[PBEsol+SOC] Ga₃PAsSb in No. 44, +2.4% uniaxial deformation along [001] (remark: doubtful: the gap is so narrow that the bands may be crossed or inverted): calculated energy gap = 0.02 eV
[LDA] SnMo₃S₈ in No. 187: calculated energy gap = 0.00 eV
[rVV10] AuInCl₄ in No. 12: calculated energy gap = 0.72 eV
[PW91] YScAlN3 in C2/c: hole conductivity effective mass (directional harmonic mean) = 0.380 m0
[PET-OMat-S (machine-learned potential)] Li₄WO₄ in No. 87: Voigt–Reuss–Hill shear modulus = 32.91 GPa, isotropic Young's modulus in the Voigt–Reuss–Hill (VRH) scheme = 86.47 GPa, elastic constant C11 = 120.2 GPa, elastic constant C12 = 62.81 GPa, elastic constant C13 = 59.41 GPa, elastic constant C33 = 98.03 GPa
[PBE+D3(BJ)] ordered MgBr₁.₅I₀.₅ in No. 156: a-axis lattice constant = 3.903 Å, cell length c = 12.78 Å, volumetric mass density = 4.090 g/cm³, mean nearest-neighbor separation = 2.721 Å, d_min(Mg–first shell) = 2.692 Å, longest Mg–X distance (X = first-shell neighbor) = 2.859 Å
[PBE] C₅Si in No. 156: calculated energy gap = 1.42 eV
[r2SCAN] GdIr₃ in No. 221: N(E) within ~0.2 eV of EF = 0.938 states/eV per atom, average Fermi velocity = 4.444 10⁵ m/s, spin polarisation near the Fermi level = 11.94 %, largest atomic spin magnetic moment = 6.976 Bohr magnetons
[rev-vdW-DF2] Nb3MoSe8 in Pmm2, +1.5% biaxial strain in the (010) plane: longest Mo–X distance (X = first-shell neighbor) = 2.573 Å, strain perpendicular to the (010) plane = -0.841 %
[LDA] ordered Ga₀.₅Al₁.₅O₃ in No. 146, (0001) plane strained biaxially by +0.75%: a-axis lattice constant = 4.820 Å, cell length c = 12.94 Å, volumetric mass density = 4.720 g/cm³, mean nearest-neighbor separation = 1.863 Å, d_min(Al–first shell) = 1.857 Å, longest Al–X distance (X = first-shell neighbor) = 1.971 Å
[MACE-MPA-0 (machine-learned potential)] Cu2SSe in P3m1: ΔEf = -0.16 eV/atom
[LAK] Ba₂CaHf₃O₉ in No. 38 (remark: doubtful): hole conductivity effective mass (directional harmonic mean) = 1.354 m0
[PBE] LaTaP₂Cl₂ in No. 166, under 2 GPa pressure: calculated energy gap = 0.00 eV
[PBE] PbCdTe₂ in No. 140: ΔEf = -0.29 eV/atom
[PBE] Al4Ga3As7 in R3m, +0.75% shear strain between [1-100] and [0001]: me* = 0.06 m0
[PET-OMat-S (machine-learned potential)] HgS in P63mc: bulk modulus B0 = 48 GPa; vs lab value: HgS (cinnabar): bulk modulus = 19.4 GPa (isothermal, powder XRD)
[LDA] Mo₆RuNi in No. 200, -1.5% uniaxial deformation along [001]: calculated energy gap = 0.00 eV
[LDA] Sb₂SeTe₂, ultrathin sheet, strained -0.8% along both in-plane axes: total energy per atom referenced to zero strain = 1.055 meV/atom, average in-plane stress σ2D (+ tensile, − compressive) = -0.724 N/m
[PBE] ordered Mg₀.₂Zn₀.₈O in No. 119: calculated energy gap = 1.07 eV; vs lab value: Mg0.2Zn0.8O (wurtzite, P63mc): band gap = 3.58 eV (film, 300 K, UV-Vis transmittance and reflectance)
[r2SCAN] LiCu₂NiF₇ in No. 15: largest atomic spin magnetic moment = 1.750 Bohr magnetons
[PBEsol] indium niobate in No. 12 (remark: doubtful): me* = 3.32 m0
[PBEsol] ordered GaSb₀.₂₅P₀.₇₅ in No. 215, with the lattice vectors of Al₄SbP₃: Poisson's ratio from the Hill-averaged bulk and shear moduli = 0.232, isotropic aggregate VP = 5.288 km s⁻¹, polycrystalline transverse sound velocity = 3.122 km s⁻¹, Debye temperature ΘD from the average sound velocity = 365.5 K
[PBEsol] Li₂TaNbO₆ in No. 146, +4.5% strain along the [11̄00] axis, no transverse cell relaxation: mean nearest-neighbor separation = 1.939 Å, d_min(Li–first shell) = 2.073 Å, longest Li–X distance (X = first-shell neighbor) = 2.359 Å
[revTPSS] SnScSbTe4, sheet: me* = 0.19 m0
[PET-OMat-S (machine-learned potential)] RuAl₅ in No. 167: bulk modulus B0 = 110 GPa
[PBEsol] AuInSe₂ in No. 156: cell volume per atom = 27.6 Å³/atom
[LDA] rhombohedral Bi in R-3m: orientationally averaged unscreened plasma frequency = 2.220 eV, Drude plasma frequency for light polarized in the basal plane = 2.440 eV
[r2SCAN] rock-salt zirconium mononitride in No. 225: N(E) within ~0.2 eV of EF = 0.328 states/eV per atom, average Fermi velocity = 10.36 10⁵ m/s
[PBE] TaCuS₂ in No. 186, (0001) plane strained biaxially by +3%: strain perpendicular to the (0001) plane = -1.891 %
[PBEsol] TiMoN₂ in No. 123: N(E) within ~0.2 eV of EF = 0.566 states/eV per atom, average Fermi velocity = 5.513 10⁵ m/s
[HSE06] ordered In₁.₅Ga₀.₅O₃ in No. 146: calculated energy gap = 3.06 eV
[rigid-ion Morse (force field)] Sr₃ZrTi₂O₉ in No. 123 (remark: without LO-TO splitting): highest optical phonon frequency at Γ = 1021 cm⁻¹